Simulation summary

| compound | symmetry | system | method | calculated E_gap [eV] | observed |
|---|---|---|---|---|---|
| AlB5N6 | Amm2 | - | r2SCAN+rVV10 | 3.14 | - |
| beta-Ge3N4 | - | +2% biaxial strain parallel to (0001), zero out-of-plane strain | PBE0@PBE | 3.43 | - |
| NbWMoSi6 | Fmm2 | - | LDA | 0.00 | - |
| Al5C3N | P6_3mc | - | HSE06@PBE | 1.77 | Al5C3N (alloy, P63/mmc): band gap 2.2 eV |